Experiment gives undoped MgSiO3 (enstatite, Pbca) a band gap of 8.8 eV (300 K, normal-incidence specular reflectance). With r²SCAN, we obtain for a Mn atom occupying a Si lattice site in MgSiO3 post-perovskite (1 in 6) a calculated largest spacing between adjacent energy levels near the Fermi level of 2.332 eV and a calculated ε(lowest unoccupied) − ε(highest occupied) of 2.332 eV.

With r2SCANh, we obtain for a neutral W-on-Hf antisite defect in Hf2WIrO8 (Cmmm, No. 65) (24-atom cell) a calculated largest spacing between adjacent energy levels near the Fermi level of 0.641 eV, a calculated ε(lowest unoccupied) − ε(highest occupied) of 0.641 eV, a net magnetic moment of the simulation cell (spin only) of 2 Bohr magnetons and a highest spin moment of any atom of 0.992 Bohr magnetons.

Calculations on a Cl atom occupying a S lattice site in CsGdS2 (P63/mmc, No. 194) (1 in 16) with HSE yield a calculated largest spacing between adjacent energy levels near the Fermi level of 2.578 eV and a calculated ε(lowest unoccupied) − ε(highest occupied) of 0.000 eV.

With HSE, we obtain for a S atom occupying a P lattice site in ordered Ba2AuAs0.5P0.5 (P2/m, No. 10) (1 in 4) a calculated largest spacing between adjacent energy levels near the Fermi level of 1.048 eV and a calculated ε(lowest unoccupied) − ε(highest occupied) of 0.000 eV.

As measured, undoped CdSnO3 (Pnma) has a band gap of 3.0 eV (powder). Calculations on Bi substituting for Cd in CdSnO3 (Pnma) (1 in 8) with HSE yield a calculated largest spacing between adjacent energy levels near the Fermi level of 2.091 eV and a calculated ε(lowest unoccupied) − ε(highest occupied) of 0.000 eV.

With mBEEF, we obtain for a neutral La vacancy in hexagonal LaH3O3 (P63/m, No. 176) (28-atom cell) a calculated largest spacing between adjacent energy levels near the Fermi level of 4.751 eV and a calculated ε(lowest unoccupied) − ε(highest occupied) of 0.000 eV.

With HSE, we obtain for a neutral P-on-Ga antisite defect (next to 3 As and 1 P) in InGa5P3As3 (Pmm2, No. 25) (24-atom cell) a calculated largest spacing between adjacent energy levels near the Fermi level of 0.478 eV and a calculated ε(lowest unoccupied) − ε(highest occupied) of 0.048 eV.

Measurements on BiFeO3 (R3c) find an ordered moment of 4.11 μB (rhombohedrally distorted perovskite, single crystal, for Fe). With HSE, we obtain for rhombohedral BiFeO3 (R3c, No. 161) a calculated largest spacing between adjacent energy levels near the Fermi level of 3.454 eV, a calculated ε(lowest unoccupied) − ε(highest occupied) of 3.454 eV and a highest spin moment of any atom of 4.065 Bohr magnetons.

Calculations on Ge7Si5 (Pm, No. 6) with HSE yield a calculated largest spacing between adjacent energy levels near the Fermi level of 1.067 eV and a calculated ε(lowest unoccupied) − ε(highest occupied) of 1.067 eV.

With rMS-RPBEl, we obtain for Y2C3N6 (R-3c, No. 167) a calculated largest spacing between adjacent energy levels near the Fermi level of 4.362 eV and a calculated ε(lowest unoccupied) − ε(highest occupied) of 4.362 eV.

Experimentally, undoped HfSe2 (1T octahedral layered, P-3m1) has a band gap of 1.13 eV. With rVV10, we obtain for a Ru atom occupying a Hf lattice site in 1T-HfSe2 (11.1% Ru) (remark: doubtful: the moment doesn't fit the electron count, so bands are partly filled on this k-mesh) a calculated largest spacing between adjacent energy levels near the Fermi level of 0.461 eV and a calculated ε(lowest unoccupied) − ε(highest occupied) of 0.000 eV.

Experimentally, HInO2 (Pmn21) has an optical gap of 3.7 eV (at an unstated temperature, by diffuse reflectance, on a powder). Calculations on HInO2 (P213, No. 198) with r2SCAN+D4 yield a calculated largest spacing between adjacent energy levels near the Fermi level of 2.429 eV and a calculated ε(lowest unoccupied) − ε(highest occupied) of 2.429 eV.

When undoped Th3N4 (R-3m) is measured, the band gap is 1.7 eV. Calculations on a neutral Th vacancy (4-fold site) in Th3N4 (R-3m, No. 166) (28-atom cell) with HSE yield a calculated largest spacing between adjacent energy levels near the Fermi level of 2.627 eV and a calculated ε(lowest unoccupied) − ε(highest occupied) of 0.000 eV.

With HSE, we obtain for a Zn atom occupying a vanadium lattice site in TaVO5 (Pnma, No. 62) (1 in 4) (remark: doubtful) a calculated largest spacing between adjacent energy levels near the Fermi level of 1.071 eV.

Calculations on a Bi atom occupying a Te lattice site in Zn3GeTe2F6 (C2, No. 5) (25% Bi) with vdW-DF3-opt2 yield a calculated largest spacing between adjacent energy levels near the Fermi level of 0.903 eV and a calculated ε(lowest unoccupied) − ε(highest occupied) of 0.000 eV.

With r2SCAN+D3(BJ)-ATM, we obtain for Sb substituting for S (next to 1 Hg and 3 Zn) in Cd2HgZn3S6 (P3m1) (1 in 18) (remark: doubtful: the moment doesn't fit the electron count, so bands are partly filled on this k-mesh) a calculated largest spacing between adjacent energy levels near the Fermi level of 0.982 eV and a calculated ε(lowest unoccupied) − ε(highest occupied) of 0.000 eV.